ScGa3N4 (Pm-3m) was studied in GFN1-xTB (tight binding) (remark: without LO-TO splitting), where its highest phonon wavenumber at q = 0 (without LO–TO splitting) equals 417 cm⁻¹.
Hf$_{2}$CN (R$\bar{3}$m, rhombohedral) (uniaxial strain ε = -0.5% along [100]) was studied in GGA-PBE, where its density of states N(E) averaged over approximately E$_{F}$ ± 0.2 eV equals 0.225 states/eV per atom, its average band velocity magnitude at E$_{F}$ equals 8.878 10⁵ m/s, its strain energy per atom equals 0.428 meV atom⁻¹ and its tension-positive uniaxial stress equals -2.237 GPa.
An ultrathin sheet of Al$_{2}$BN$_{3}$ (strained +2% along both in-plane axes) was studied in GGA-PBEsol, where its ionization potential equals 5.41 eV.
Within PET-OMAD-S (machine-learned potential), orthorhombic PtSi (Pnma) (+1.5% biaxial strain in the (001) plane) is found to have a V/N of 15.1 Å3/atom. Experiment gives unstrained PtSi (Pnma) a volume of 14.79 Å³/atom (diffraction).